First-principles data

AlB2-type MgB2 (P6/mmm) was studied in LDA, where its E_f equals -0.17 eV per atom. In experiments on MgB2 (P6/mmm), the formation enthalpy is -55.66 kJ/mol (calorimetry).
Within r²SCAN, Sr₃MoS₆ (P2₁/c, No. 14) is found to have an E_f of -1.52 eV per atom.
SnSb₃ (R-3m, No. 166) was studied in r²SCAN, where its E_f equals 0.01 eV per atom.
Cd₃Hg₂S₅ (Imm2, No. 44) was studied in BEEF-vdW, where its E_f equals -0.43 eV per atom.
Within GGA-PBEsol, Sc₂CoIn₈ (P4/mmm, No. 123) is found to have an E_f of -0.29 eV per atom.
Within LDA, Sr₂Ge₃Se₈ (C2/m, No. 12) (remark: doubtful: it includes the strain energy of another functional's geometry) is found to have an E_f of -0.66 eV per atom.
Ba3Sn2O7 (Cmmm) was studied in mBEEF (remark: doubtful: it includes the strain energy of another functional's geometry), where its E_f equals -2.48 eV per atom.
BaPb₄Te₅ (Immm, No. 71) was studied in SCAN (remark: doubtful: it includes the strain energy of another functional's geometry), where its E_f equals -0.71 eV per atom.
Within GGA-PBEsol, BaCaMn4As4 (Pm) (remark: not the ground state) is found to have an E_f of -0.42 eV per atom.
Within r²SCAN, Y9Al3SO2 (P-3m1) is found to have an E_f of -1.30 eV per atom.
Within r²SCAN+D3(BJ), Sn2Pt3S5Se5 (P3m1) is found to have an E_f of -0.47 eV per atom.
NbW₃Se₇Te (P3m1, No. 156) was studied in PET-MAD-S 1.6 (machine-learned potential) (remark: doubtful: it includes the strain energy of another functional's geometry), where its E_f equals -0.62 eV per atom.